PET-MAD-S 1.6 (machine-learned potential) gives Nb2MoCN2 (#156) a G_VRH of 190.8 GPa, an E_Hill of 463.6 GPa, a single-crystal elastic constant C11 of 503.4 GPa, a single-crystal elastic constant C12 of 162.7 GPa, a single-crystal elastic constant C13 of 112.0 GPa and a single-crystal elastic constant C33 of 668.4 GPa.

PBEsol gives Pd (+2.4% [001] uniaxial strain) an ab-plane electron-phonon resistivity at 300 K of 8.533 uOhm cm, a c-axis ρe-ph at 300 K of 8.292 uOhm cm, an electron-phonon interaction constant lambda of 0.356 and an electron mean free path λ (300 K) of 7.237 nm. In the lab, unstrained Pd (Fm-3m) shows a resistivity of 10.7 μΩ cm (293 K) and a resistivity of 11 μΩ cm (293 K).

rev-vdW-DF2 gives rock-salt CaO (Fm-3m) (-0.8% uniaxial strain along [111]) a theoretical minimum direct band gap of 4.051 eV. Experimentally, unstrained CaO (NaCl structure, Fm-3m) has a smallest direct gap of 6.88 eV (2 K, at X).

PBE0@PBE predicts that ordered Ga0.5Al0.5N (#160) (ε_biax = +0.8% in the (0001) plane) has a theoretical Eg of 4.6 eV.

PET-OMAD-S (machine-learned potential) predicts that GaAl2PAs2 (#8) has an elastic Debye temperature θD of 371.4 K.

r2SCAN predicts that rock-salt YSe (Fm-3m) (+1% biaxial strain in the (001) plane) has a cell volume per atom of 24 Å^3/atom. Experimentally, unstrained YSe (Fm-3m) has a volume of 23.19 Å³/atom (diffraction).

GLLB-SC predicts that CaAlSiH (#156) (ε_biax = -3% in the (0001) plane) has a directionally averaged hole effective mass (harmonic mean) of 0.494 m_e.

PBEsol on HSE06 bands + SOC gives Sc2InN3 (I4/mmm) (-1.2% uniaxial strain along [001]) a 300 K electron mobility averaged over x, y and z of 307.0 cm² V⁻¹ s⁻¹, a longitudinal electron mobility (parallel to stress, 300 K) of 0.474 cm² V⁻¹ s⁻¹, a μn (⊥ stress, avg., 300 K) of 460.2 cm² V⁻¹ s⁻¹ and a μp (∥ stress, 300 K) of 6.088 cm² V⁻¹ s⁻¹.

HSE06 gives VFeSb (#216) (under an applied pressure of 8 GPa) a theoretical minimum direct band gap of 2.188 eV.

PBE+D3(BJ) gives CdCl2 (R-3m) a minimum optical phonon frequency ω_min at the Γ point (imaginary modes negative) of 124.9 cm⁻¹, a κl,avg (300 K) of 2.220 W/m·K and a lattice thermal conductivity κ⊥ (normal to c) at 300 K of 2.976 W/m·K.

PBEsol predicts that LuAuGe (#186) (ε_biax = +1.5% in the (0001) plane) has a (0001) out-of-plane strain of -1.135 %.

GFN1-xTB (tight binding) gives white tin (Sn) (under an applied pressure of 2 GPa) a cell volume per atom of 22 Å^3/atom. In experiments on Sn (I41/amd) at ambient pressure, the volume is 27.06 Å³/atom (298 K, diffraction).

PBEsol predicts that argutite (GeO2) (ε_biax = +0.5% in the (001) plane) has a theoretical minimum direct band gap of 1.564 eV. Measurements on unstrained GeO2 (rutile, P42/mnm) find a band gap of 4.6 eV (single crystal, spectroscopic ellipsometry).

LAK gives SnSi3 (P3m1) (+2% biaxial strain in the (0001) plane) an E(ε) − E(0) of 10.60 meV per atom and a mean in-plane stress (negative in compression) of 3.421 GPa.

PBEsol predicts that hcp Lu (ε_biax = +1% in the (0001) plane) (remark: without LO-TO splitting) has a highest optical phonon frequency at Γ of 128 cm⁻¹.

PET-OMAD-S (machine-learned potential) gives delafossite LaCuO2 (#166) (remark: without LO-TO splitting) a highest optical phonon frequency at Γ of 626 cm⁻¹. When it is measured, the highest zone-centre phonon is 652 cm⁻¹ (3-layer polytype, powder, Raman).